Computed values

With r²SCAN, we obtain for Au₃InSb₂ (I4/mmm) a mean atomic volume of 23.2 Å³ per atom. Calculations on Ta3Ti3Ge2 (R32) (1 + 1 superlattice) with GGA-PBEsol yield a mean atomic volume of 16.1 Å³ per atom. With GGA-PBEsol, we obtain for La₂Pd₂Ga₄SiGe (Pmm2) ((1,1) superlattice) a mean atomic volume of 18.8 Å³ per atom. Calculations on Ba₂NiPtRu₂Ge₄ (P4̄m2) ((1,1) superlattice) with GGA-PBEsol yield a mean atomic volume of 20.5 Å³ per atom. With HSE, we obtain for Ca₆SnGeO₂ (Pmma) ((2,2) superlattice) a mean atomic volume of 21.8 Å³ per atom. Calculations on SnGeSTe (R3m) with MACE-MPA-0 (machine-learned potential) yield a mean atomic volume of 27.4 Å³ per atom. Calculations on InCu₅ (P3̄m1) with GGA-PBEsol yield a mean atomic volume of 13.4 Å³ per atom. Calculations on C15 ScAl₂ (Fd3̄m) with GGA-PBEsol yield a mean atomic volume of 17.8 Å³ per atom. With GGA-PBEsol, we obtain for PbSnTeSe (Pm) ((1,1) superlattice) a mean atomic volume of 30.5 Å³ per atom. Calculations on AuAlS₂ (P3m1) with HSE yield a mean atomic volume of 18.1 Å³ per atom. In experiments on VPd2 (Immm), the volume is 14.18 Å³/atom (diffraction). Calculations on VPd₂ (Immm) with LDA yield a mean atomic volume of 13.5 Å³ per atom. With HSE, we obtain for Hf4ZrTiN2 (Cmmm) (1 + 1 superlattice) a mean atomic volume of 17.1 Å³ per atom. Calculations on Rh2AlGa (P-3m1) (3 + 3 superlattice) with GGA-PBEsol yield a mean atomic volume of 13.3 Å³ per atom. When RhIn (Pm-3m) is measured, the volume is 16.32 Å³/atom (diffraction). Calculations on CsCl-type RhIn (Pm-3m) with r²SCAN+rVV10 yield a mean atomic volume of 16.4 Å³ per atom. With GGA-PBEsol, we obtain for TaWRu₄In₂ (R3̄m) ((2,2) superlattice) a mean atomic volume of 15.5 Å³ per atom. Calculations on AgAu (P4/mmm) ((3,3) superlattice) with PBEsol+D3 yield a mean atomic volume of 16.7 Å³ per atom. Calculations on Sn2Ge2SPoTe2 (Fmm2) (1 + 1 superlattice) with r²SCAN yield a mean atomic volume of 29.9 Å³ per atom. Measurements on NiFe (P4/mmm) find a volume of 11.49 Å³/atom (diffraction). With HISS, we obtain for L10 NiFe a mean atomic volume of 11.6 Å³ per atom. Calculations on Ti₆AlSn (P6̄m2) ((1,1) superlattice) with GGA-PBEsol yield a mean atomic volume of 16.8 Å³ per atom. As measured, SiC (R3m) has a volume of 10.36 Å³/atom (diffraction). Calculations on 4H-SiC with r²SCAN yield a mean atomic volume of 10.3 Å³ per atom. Calculations on In₃GaTeSeS₂ (Pm) ((3,3) superlattice) with GGA-PBEsol yield a mean atomic volume of 25.1 Å³ per atom. Calculations on TiCo2Al2 (R3m) with MACE-MPA-0 (machine-learned potential) yield a mean atomic volume of 13.2 Å³ per atom. Calculations on Tl2K2SeS (Pmc21) (1 + 1 superlattice) with PET-OMat-S (machine-learned potential) yield a mean atomic volume of 33.8 Å³ per atom. With HSE, we obtain for Ti3S (Cmcm) a mean atomic volume of 14.8 Å³ per atom. Calculations on TiNbAl₂ (P4/mmm) ((1,1) superlattice) with BLYP yield a mean atomic volume of 17.1 Å³ per atom. Calculations on BSi₂As (I4̄2d) with r²SCAN yield a mean atomic volume of 16.2 Å³ per atom. Calculations on Sc₃Ru₂Co (P4/mmm) with MACE-MPA-0 (machine-learned potential) yield a mean atomic volume of 16.2 Å³ per atom. With HSE, we obtain for Ag₂ZnCdInGa (Pm) ((1,1) superlattice) a mean atomic volume of 19.5 Å³ per atom. With MACE-MPA-0 (machine-learned potential), we obtain for L10 CoNi ((1,1) superlattice) a mean atomic volume of 11.0 Å³ per atom. Calculations on YLuGe₂ (Pbcm) ((2,2) superlattice) with N12 yield a mean atomic volume of 21.0 Å³ per atom. Measurements on WS2 (R3m) find a volume of 17.74 Å³/atom (diffraction). With HSE06+D3(BJ), we obtain for 3R-WS₂ (R3m) a mean atomic volume of 16.7 Å³ per atom. Calculations on Lu2TaNbO8 (C2) (1 + 1 superlattice) with r²SCAN yield a mean atomic volume of 11.8 Å³ per atom.